Relaxed structures from a DFT study of HfS2 (P-3m1) with As on 2.08% of the S sites (6.2×10²⁰ cm⁻³); bulk layered crystal, periodic array of neutral dopants, at the undoped r2SCAN+rVV10 lattice

They can include metastable forms, forms that only their symmetry keeps from distorting, and reference structures, such as a clean host or a free molecule. Many lattices were held, and may come from another functional.

A doped cell (1 As, 24 Hf and 47 S atoms, net moment 1 μB), relaxed in r2SCAN+rVV10 on the undoped crystal's lattice:
72
Lattice="0 0 11.7602 0 12.5762 0 -10.8913 -6.2881 0" pbc="T T T"
Hf -9.038 -3.121 0.012
Hf -3.634 -0.004 0.01
Hf -1.854 3.167 0.014
Hf -10.89 6.245 0.012
Hf -7.256 6.286 0.01
Hf 0.001 6.293 0.011
S -9.062 -1.016 1.438
S -5.447 -1.048 1.431
S -7.261 2.096 1.429
S -3.664 2.093 1.439
S -9.055 5.213 1.438
S -5.446 5.24 1.432
S -1.829 5.272 1.438
S -7.227 8.382 1.438
S -3.63 8.384 1.428
S 0.001 8.387 1.43
S -1.834 11.501 1.437
As -10.89 -4.192 1.593
S -9.086 -5.233 4.44
S -7.265 -2.096 4.447
S -3.632 -2.095 4.441
S -9.077 1.051 4.441
S -5.448 1.05 4.441
S -1.808 1.055 4.44
S -7.262 4.194 4.441
S -3.629 4.192 4.446
S -0.001 4.183 4.44
S -5.446 7.338 4.441
S -1.817 7.338 4.441
S -0.001 10.486 4.447
Hf -9.075 -3.142 5.888
Hf -5.447 -3.144 5.874
Hf -7.263 0.002 5.874
Hf -3.635 0 5.87
Hf -0.001 -0.001 5.888
Hf -9.076 3.146 5.875
Hf -5.447 3.145 5.874
Hf -1.819 3.146 5.888
Hf -7.258 6.288 5.87
Hf -3.631 6.29 5.875
Hf -0.001 6.293 5.87
Hf -1.817 9.434 5.874
S -9.081 -1.044 7.309
S -5.446 -1.046 7.306
S -1.821 -1.044 7.309
S -7.262 2.098 7.308
S -3.632 2.093 7.309
S -0.001 2.098 7.318
S -9.072 5.244 7.309
S -5.448 5.242 7.306
S -1.812 5.244 7.309
S -7.262 8.381 7.309
S -3.632 8.386 7.307
S -0.001 8.385 7.306
S -7.24 -2.084 10.321
S -3.623 -2.089 10.318
S -9.077 1.039 10.319
S -5.436 1.052 10.319
S -7.267 4.2 10.319
S -3.65 4.203 10.323
S -5.454 7.339 10.319
S -1.814 7.326 10.319
S 0.001 10.457 10.32
S -9.095 -5.227 10.361
S -1.795 1.061 10.362
S 0 4.17 10.362
Hf -7.258 0.007 11.752
Hf -9.072 3.14 11.751
Hf -5.452 3.143 11.754
Hf -3.633 6.295 11.753
Hf -5.44 9.432 11.753
Hf -1.819 9.427 11.75
